* ZrNb2N (P4/nmm): DFT-r2SCAN bulk modulus 199 GPa
* NaCu3Sb2 (C2/m): DFT-r2SCAN bulk modulus 50 GPa
* Sc3Ir2Ge3 (Cmcm): DFT-r2SCAN bulk modulus 133 GPa
* Cs2AgNbSe4 (Fddd): r2SCAN+rVV10 bulk modulus 18 GPa
* Er2Pd2Pt4B (P4/mmm): DFT-r2SCAN bulk modulus 176 GPa
* Y2FeGe4 (Amm2): DFT-r2SCAN bulk modulus 82 GPa
* C54 TiSi2 (Fddd): DFT-PBEsol bulk modulus 154 GPa; vs experimental value: bulk modulus = 148.9 GPa (single crystal, Hill average of Nakamura's measured elastic constants)
* Fe5AlSi4 (P212121): DFT-r2SCAN bulk modulus 195 GPa
* Mn2FeGe3 (P3): DFT-r2SCAN bulk modulus 85 GPa
* SrBi3Fe3TiO12 (P1): r2SCAN+U bulk modulus 116 GPa
* Sc3NiSi2 (Pnma): DFT-r2SCAN bulk modulus 97 GPa
* LaGd3Mo6O24 (P1): DFT-r2SCAN bulk modulus 65 GPa
* Cu8NiGa7O16 (P1): DFT-r2SCAN bulk modulus 100 GPa
* double perovskite NaGdMgWO6: r2SCAN+U bulk modulus 139 GPa
* VAu7 (Fm-3m): r2SCAN+rVV10 bulk modulus 160 GPa
* RbBeBr3 (C2/m): r2SCAN+rVV10 bulk modulus 16 GPa
* Zr4ZnGa (I422): DFT-r2SCAN bulk modulus 107 GPa
* AgTaWO6 (Ima2): r2SCAN+rVV10 bulk modulus 118 GPa
* Ca3Al2Ge3 (Pnma): DFT-r2SCAN bulk modulus 55 GPa
* 1T-TiTe2 (P-3m1): r2SCAN+rVV10 bulk modulus 31 GPa; vs experimental value: bulk modulus = 28.6 GPa (1T, CdI2-type trigonal, powder, high-pressure synchrotron XRD)
* V8GaC4 (C2/m): DFT (LDA) bulk modulus 228 GPa
* NiAgBi2 (P-3m1): r2SCAN+rVV10 bulk modulus 82 GPa
* CuNb2CS2 (P3m1): DFT-r2SCAN bulk modulus 164 GPa
* MnRhGe (Pnma): DFT-r2SCAN bulk modulus 134 GPa